DFT results

Mn3Si [Pm-3n], P = 6 GPa
functional: PBEsol
lattice parameter along the a axis: 4.364 Å
D_calc: 7.710 g/cm3
nearest-neighbor distance averaged over all atoms: 2.246 Å
minimum first-shell distance around Mn: 2.182 Å
longest Mn–X distance (X = first-shell neighbor): 2.672 Å
relative change in volume ΔV/V0: -2.098 %
lab value: Mn3Si (low temperature form, Fm-3m) at ambient pressure: density = 6.71 g/cm³ (pycnometry)

ZrTiPd2Si4 [Pm], -0.75% biaxial strain parallel to (001)
functional: r2SCAN
lattice parameter along the a axis: 4.810 Å
cell length b: 3.679 Å
lattice parameter c: 7.068 Å
D_calc: 6.164 g/cm3
nearest-neighbor distance averaged over all atoms: 2.462 Å
minimum first-shell distance around Ti: 2.490 Å

Rh3Pt4 [Immm], +1.2% [001] uniaxial strain
functional: r2SCAN
lattice parameter along the a axis: 2.742 Å
cell length b: 3.856 Å
lattice parameter c: 19.49 Å
D_calc: 17.56 g/cm3
nearest-neighbor distance averaged over all atoms: 2.737 Å
minimum first-shell distance around Rh: 2.735 Å

ScBiS2 [C2/c]
functional: r2SCAN
lattice parameter along the a axis: 16.94 Å
cell length b: 3.685 Å
lattice parameter c: 6.394 Å
D_calc: 5.334 g/cm3
nearest-neighbor distance averaged over all atoms: 2.611 Å
conventional unit-cell parameter β: 97.19 deg

PbGeP2 [I-42d]
functional: r2SCAN
lattice parameter along the a axis: 6.773 Å
lattice parameter c: 8.341 Å
D_calc: 5.933 g/cm3
nearest-neighbor distance averaged over all atoms: 2.481 Å

Cu2CrGeSe4 [I-42m]
functional: PBEsol
lattice parameter along the a axis: 5.649 Å
lattice parameter c: 10.85 Å
D_calc: 5.443 g/cm3
nearest-neighbor distance averaged over all atoms: 2.399 Å
minimum first-shell distance around Se: 2.382 Å
longest Se–X distance (X = first-shell neighbor): 2.458 Å

Gd3TiO [P-4m2]
functional: PBEsol
remark: doubtful
lattice parameter along the a axis: 4.758 Å
lattice parameter c: 4.728 Å
D_calc: 8.310 g/cm3
nearest-neighbor distance averaged over all atoms: 2.567 Å

CdSnMg2O4 [Pmm2]
functional: r2SCAN+rVV10
lattice parameter along the a axis: 5.587 Å
cell length b: 5.632 Å
lattice parameter c: 4.038 Å
D_calc: 4.492 g/cm3
nearest-neighbor distance averaged over all atoms: 2.035 Å

Mg2Ta2O7 [C2/m]
functional: r2SCAN
lattice parameter along the a axis: 6.553 Å
cell length b: 8.749 Å
lattice parameter c: 5.295 Å
D_calc: 5.831 g/cm3
nearest-neighbor distance averaged over all atoms: 1.894 Å
conventional unit-cell parameter β: 101.4 deg

Ni5Cu2Au2 [Immm], +2% biaxial strain in the (001) plane
functional: PBEsol
lattice parameter along the a axis: 3.674 Å
cell length b: 7.883 Å
lattice parameter c: 7.691 Å
D_calc: 12.14 g/cm3
nearest-neighbor distance averaged over all atoms: 2.478 Å
minimum first-shell distance around Ni: 2.440 Å

Ba2RhPdSn4 [Amm2], -1.5% biaxial strain parallel to (100)
functional: r2SCAN
lattice parameter along the a axis: 7.882 Å
cell length b: 4.343 Å
lattice parameter c: 12.58 Å
D_calc: 7.393 g/cm3
nearest-neighbor distance averaged over all atoms: 2.920 Å
minimum first-shell distance around Pd: 2.774 Å

Pt2BiSbAs2 [P21]
functional: r2SCAN
lattice parameter along the a axis: 6.327 Å
cell length b: 6.327 Å
lattice parameter c: 6.327 Å
D_calc: 11.42 g/cm3
nearest-neighbor distance averaged over all atoms: 2.582 Å
conventional unit-cell parameter β: 91.20 deg

Mg7MnO8 [P4/mmm], +0.5% [110] uniaxial strain
functional: r2SCAN
lattice parameter along the a axis: 4.243 Å
lattice parameter c: 8.457 Å
D_calc: 3.852 g/cm3
nearest-neighbor distance averaged over all atoms: 2.095 Å
minimum first-shell distance around O: 2.043 Å
longest O–X distance (X = first-shell neighbor): 2.186 Å

ordered Sr1.5Ca1.5Sn5 [C2]
functional: r2SCAN
lattice parameter along the a axis: 8.494 Å
cell length b: 10.55 Å
lattice parameter c: 10.79 Å
D_calc: 5.395 g/cm3
nearest-neighbor distance averaged over all atoms: 3.133 Å
conventional unit-cell parameter β: 90.33 deg

ordered In0.8Al0.2N [Cm], -0.5% biaxial strain parallel to (001)
functional: r2SCAN
lattice parameter along the a axis: 11.37 Å
cell length b: 3.414 Å
lattice parameter c: 8.462 Å
D_calc: 6.429 g/cm3
nearest-neighbor distance averaged over all atoms: 2.050 Å
minimum first-shell distance around In: 2.143 Å

β-tungsten oxide (W10O29)
functional: r2SCAN
lattice parameter along the a axis: 12.09 Å
cell length b: 3.775 Å
lattice parameter c: 23.70 Å
D_calc: 7.091 g/cm3
nearest-neighbor distance averaged over all atoms: 1.833 Å
conventional unit-cell parameter β: 94.40 deg
lab value: a = 12.08, b = 3.782, c = 23.62 Å (polycrystal, powder X-ray diffraction, on the paper's own axes), density = 7.16 g/cm³ (β, theoretical (X-ray) density)

Al2Se3 [Pna21], at 3 GPa
functional: r2SCAN
lattice parameter along the a axis: 6.398 Å
cell length b: 11.03 Å
lattice parameter c: 11.79 Å
D_calc: 4.643 g/cm3
nearest-neighbor distance averaged over all atoms: 2.399 Å
minimum first-shell distance around Se: 2.332 Å
lab value: Al2Se3 (defect wurtzite, P63mc) at ambient pressure: density = 3.91 g/cm³

CaNiAl3O7 [Cmme]
functional: PBE+U
lattice parameter along the a axis: 9.164 Å
cell length b: 13.54 Å
lattice parameter c: 4.868 Å

WV2MoSe8 [Cm]
functional: r2SCAN+D3(BJ)
lattice parameter along the a axis: 12.83 Å
cell length b: 3.308 Å
lattice parameter c: 11.46 Å
D_calc: 7.003 g/cm3
nearest-neighbor distance averaged over all atoms: 2.479 Å
conventional unit-cell parameter β: 98.73 deg

Na6Si2O7 [P2/c], +2% biaxial strain parallel to (001)
functional: r2SCAN
lattice parameter along the a axis: 8.487 Å
cell length b: 5.332 Å
lattice parameter c: 9.943 Å
D_calc: 2.609 g/cm3
nearest-neighbor distance averaged over all atoms: 1.878 Å
minimum first-shell distance around Na: 2.200 Å

In2Ga3As2Bi3 [Imm2], -1.5% biaxial strain parallel to (001)
functional: r2SCAN
lattice parameter along the a axis: 4.338 Å
cell length b: 4.348 Å
lattice parameter c: 31.87 Å
D_calc: 6.717 g/cm3
nearest-neighbor distance averaged over all atoms: 2.652 Å
minimum first-shell distance around In: 2.659 Å

Os4Pt5 [I4/mmm]
functional: r2SCAN
lattice parameter along the a axis: 8.293 Å
lattice parameter c: 3.859 Å
D_calc: 21.73 g/cm3
nearest-neighbor distance averaged over all atoms: 2.631 Å

ordered In0.25Ga0.75Ni [R-3m]
functional: r2SCAN
lattice parameter along the a axis: 4.114 Å
lattice parameter c: 21.05 Å
D_calc: 9.024 g/cm3
nearest-neighbor distance averaged over all atoms: 2.466 Å
minimum first-shell distance around Ga: 2.380 Å
longest Ga–X distance (X = first-shell neighbor): 2.537 Å

CaCuO2 [Cmmm], P = 8 GPa
functional: r2SCAN
lattice parameter along the a axis: 5.323 Å
cell length b: 10.86 Å
lattice parameter c: 3.052 Å
D_calc: 5.106 g/cm3
nearest-neighbor distance averaged over all atoms: 2.032 Å
minimum first-shell distance around Ca: 2.379 Å